Calculated properties

When WOBr2I2 in C2/m is calculated with vdW-DF-cx, the electronic density of states near the Fermi level (within about 0.2 eV) is 0.124 states/eV per atom, the Hill shear modulus is 18.83 GPa, the Hill Young's modulus E_H is 46.12 GPa and the Poisson's ratio ν_H in the Hill approximation is 0.225.

We ran HSE12 on tetragonal V₃Ta₂MoC₆ in P4mm, tetragonal and found that its atomic volume is 9.8 Å³/atom.

When SrAg5 in F-43m (on the lattice of LaAg5) is calculated with DFT-r2SCAN, the λ is 0.382 and the electronic mean free path ℓ at 300 K is 9.794 nm.

When LaCoRh in Imma is calculated with DFT-r2SCAN (remark: not the ground state), the atomic volume is 18.0 Å³/atom.

When 3C-SiC (+1.5% shear strain between [110] and [001]) is calculated with DFT-r2SCAN, the lowest zone-centre optic mode frequency (negative when imaginary) is 789.0 cm-1, the one-third of the trace of the high-frequency dielectric tensor is 6.524 and the isotropically averaged refractive index n(λ → ∞) is 2.554. Measurements on unstrained SiC (3C, F-43m) find an electronic permittivity of 6.5. Measurements on unstrained SiC (β, F-43m) find a refractive index of 2.647 (at 589 nm).

We ran DFT-PBEsol on hexagonal Sc₃PtZn₃Si₂ in P6̄2m, hexagonal and found that its intrinsic resistivity at 300 K is 37.5 μΩ-cm.

When orthorhombic InGaAlP₃ in Pmm2, orthorhombic is calculated with DFT-HSE06, the calculated E_g (direct) is 2.226 eV.

We ran PET-OMat-S (machine-learned potential) on trigonal MgZn₅O₆ in P3̄m1, trigonal and found that its atomic volume is 10.1 Å³/atom.

We ran DFT-r2SCAN on MgScZr2 in P4mm and found that its phonon-induced electrical resistivity parallel to the basal plane at 300 K is 87.48 μΩ-cm, its phonon-limited electrical resistivity ρ_c at 300 K is 212.3 μΩ-cm, its λ is 0.899 and its electronic mean free path ℓ at 300 K is 2.096 nm.

We ran r2SCAN+rVV10 on tetragonal SrCa₂LaRh in P4/mmm, tetragonal (on the lattice of SrCa2LaNi) and found that its electronic density of states near the Fermi level (within about 0.2 eV) is 0.809 states/eV per atom.

When tetragonal NaLiSeO₄ in I4̄, tetragonal is calculated with RPA@r2SCAN, the formation enthalpy is -1.57 eV/atom.

When tetragonal LiCu₂VSe₄ in P4̄2m, tetragonal is calculated with r2SCAN+SOC, the atomic volume is 23.8 Å³/atom.

When triclinic Bi₃SbS₄Br₄ in P1, triclinic (-1.2% biaxial strain in the (100) plane) is calculated with B1WC, the calculated E_g (direct) is 2.448 eV.

When tetragonal Rh₂Cu₃ in I4/mmm, tetragonal (at 16 GPa) is calculated with DFT-r2SCAN (remark: doubtful), the magnetic moment per atom is 0.31 μB/atom.

We ran B1WC on MgCdTeS in Pm (+5.4% shear strain between [001] and [010]) and found that its calculated energy gap is 1.97 eV.

We ran DFT-r2SCAN on V3PdN in Pm-3m and found that its electronic density of states near the Fermi level (within about 0.2 eV) is 0.901 states/eV per atom, its intraband plasma frequency ω_p (isotropic average) is 3.870 eV and its orientation-averaged ρλ product is 9.482 10⁻¹⁶ Ω m².

We ran optB88-vdW on monoclinic CuBSe₂ in C2/m, monoclinic and found that its electronic density of states near the Fermi level (within about 0.4 eV) is 0.226 states/eV per atom.

We ran HSE12 on Hf4FeNi in P4/mmm (remark: without LO-TO splitting) and found that its top zone-centre optical mode is 213 cm-1.

We ran r2SCAN+D3(BJ) on rhombohedral HfSe₂ in R3̄m, rhombohedral (at 1 GPa) and found that its calculated E_g (direct) is 1.730 eV. When HfSe2 (1T, P-3m1) at ambient pressure is measured, the smallest direct gap is 2.02 eV (reflectivity).

When Ga2Te2Se in I41md is calculated with DFT-r2SCAN, the formation enthalpy is -0.45 eV/atom.

When hexagonal Ti₄InC₂As in P6̄m2, hexagonal is calculated with DFT-HSE06, the calculated energy gap is 0.00 eV.

We ran DFT-HSE06 on tetragonal RbMgH₂F in P4/mmm, tetragonal (+1.5% uniaxial strain along [110]) and found that its atomic volume is 13.9 Å³/atom.

We ran DFT-PBEsol on orthorhombic ordered LiTa₀.₅Nb₀.₅O₃ in Amm2, orthorhombic (-0.5% biaxial strain in the (001) plane) and found that its atomic volume is 13.9 Å³/atom.

We ran PBEsol+D3(BJ) on tetragonal N in P4₂/mnm, tetragonal (at 2 GPa) and found that its calculated energy gap is 5.70 eV. In the lab, N2 (Pa-3) shows an optical gap of 8.5 eV (film, 6 K, VUV absorption).